- BN (P-6m2), +1.5% uniaxial strain along [11-20]: LDA theoretical electronic band gap 4.2 eV [lab value: unstrained BN (P-6m2): optical gap = 6.04 eV (deep-UV cryogenic micro-photoluminescence of the exciton)]
- SnSSe (P2/m): r2SCAN+D3(BJ) average volume per atom 25 Å³/atom
- vanadium platinum sulfide (VPt2S6) (C2/m): LDA DOS within ~0.2 eV of E_F 0.458 states/eV per atom, spin polarization near the Fermi level 77.55 %, maximum site-projected spin moment 1.060 Bohr magnetons
- MnP-type palladium monosilicide: PET-OMAD-S (machine-learned potential) average volume per atom 15 Å³/atom [lab value: volume = 14.65 Å³/atom (diffraction)]
- TiSi (Cmmm), started as Cmmm: PBEsol DOS within ~0.2 eV of E_F 0.566 states/eV per atom
- barium zinc molybdenum oxide (Ba2ZnMoO6) (Fm-3m): MACE-MPA-0 (machine-learned potential) average volume per atom 14 Å³/atom
- perovskite-type LuRh3B: r2SCAN average volume per atom 14 Å³/atom [lab value: volume = 14.16 Å³/atom (diffraction)]
- barium titanate (Amm2), +3% uniaxial strain parallel to [010]: SCAN ΔE vs. the undeformed cell 7.032 meV/atom, stress along the uniaxial loading direction (positive for tension) 5.371 GPa
- RhCd2 intermetallic (P4/mmm): MACE-MPA-0 (machine-learned potential) bulk elastic modulus 70 GPa
- sodium lithium silver sulfide (Na6LiAgS4) (C2/m), ε_biax = -1% in the (010) plane: HSE06@PBE theoretical lowest direct bandgap 3.662 eV
- PbCaTi2O6 (P4/mmm): r2SCAN average volume per atom 12 Å³/atom
- colquiriite-type LiCaFeF6: PBE+U theoretical band gap on the k-point mesh, which may exceed the true gap (0 if below 0.1 eV) 4.17 eV
- thallium gold sulfide (Tl4Au6S5) (P31m): PBE (remark: doubtful: it includes the strain energy of another functional's geometry) formation energy from the elements -0.2 eV atom⁻¹
- SbPbAsO6 (P312): PBE unit-cell parameter a 5.180 Å, length of lattice vector c 5.504 Å, density ρ 6.490 g/cm3, mean NN distance 1.977 Å
- MnFeAlSb (P21), -1.5% uniaxial strain along [001]: PBE average volume per atom 15 Å³/atom
- hafnium zirconium nitride (HfZrN2) (P4/mmm), lattice fixed to that of HfTiN2: PBEsol DOS within ~0.2 eV of E_F 0.265 states/eV per atom, mean Fermi velocity ⟨v_F⟩ 11.44 10⁵ m/s
- zirconium titanium silicide (ZrTiSi4) (F222): r2SCAN DOS within ~0.2 eV of E_F 0.334 states/eV per atom
- In7GaTeSe7 (P3m1): PET-MAD-S 1.6+D3(BJ) (machine-learned potential) (remark: without LO-TO splitting) highest-frequency Γ mode without LO–TO splitting 256 cm^-1
- Na6BiSbO8 (P2): HSE06@PBE theoretical lowest direct bandgap 2.922 eV
- BAl2Sb3 (P3m1): PBEsol average volume per atom 25 Å³/atom
- copper indium telluride (R3m): PBE DOS within ~0.2 eV of E_F 0.149 states/eV per atom
- D022-TiGa3 (I4/mmm), ε_biax = +0.8% in the (100) plane: PBE average volume per atom 16 Å³/atom [lab value: unstrained TiGa3 (I4/mmm): volume = 15.67 Å³/atom (diffraction)]
- gamma-tellurium dioxide: PBE distance from tellurium to the furthest atom in its first coordination sphere 2.220 Å
- NiCu3Al8 intermetallic (C2): SevenNet-0 (machine-learned potential) formation energy from the elements -0.3 eV atom⁻¹